DFT results

Formula	Space group	System	Method	Remark	Result	measured
Fe5Co3Pt2	P4/mmm	-	PW91	doubtful: it includes the strain energy of another functional's geometry	formation energy -0.12 eV per atom	-
SnGeSi2O8	P2/m	-	MACE-MPA-0+D3(BJ) (machine-learned potential)	-	Voigt–Reuss–Hill shear modulus 147.6 GPa; aggregate Young's modulus Y (VRH) 368.4 GPa	-
La2ZnZrO6	Fm-3m	-	LDA	doubtful	hole eff. mass (directional harmonic avg.) 0.768 m0	-
NiBSi9C9	P3m1	-	PBE	-	mean atomic volume 10.7 A^3/atom	-
spinel MgRh2O4	-	-	PBEsol	-	cell length a 8.524 angstrom; calculated density 6.309 g/cm³; mean NN distance 2.016 angstrom; shortest center-to-vertex distance in the O coordination polyhedron 2.006 angstrom; longest O bond length in the first coordination shell 2.043 angstrom	a = 8.53 Å (powder)
Li2PdO2	C2/m	-	LDA	doubtful: it includes the strain energy of another functional's geometry	energy relative to the Immm ordering 211.6 meV/atom	-
W2MoReSe8	P3m1	at 4 GPa	PBE	-	total magnetic moment per atom 0.00 μB/atom	-
Li2TeO3	Cc	-	MACE-MPA-0 (machine-learned potential)	without LO-TO splitting	highest phonon wavenumber at q = 0 (without LO–TO splitting) 678 cm⁻¹	-
BP	P63/mmc	-	rev-vdW-DF2	-	mean atomic volume 16.0 A^3/atom	BP (F-43m): volume = 11.68 Å³/atom (diffraction)
β-BiF3	-	-	PBEsol	-	formation energy -2.42 eV per atom	formation enthalpy = -899.6 kJ/mol (solution calorimetry)
HfSSe	P3m1	-	LDA	-	calculated bandgap 0.47 eV	-
RbMnTe2	I-4m2	+3% biaxial strain in the (100) plane, other dimensions held	PBEsol	-	density of states within about 0.2 eV of the Fermi energy 0.437 states/eV per atom; average Fermi velocity 3.513 10⁵ m/s; spin polarisation of the electronic states near the Fermi level 99.96 %; highest spin magnetic moment among all atomic sites 4.042 μ_B	-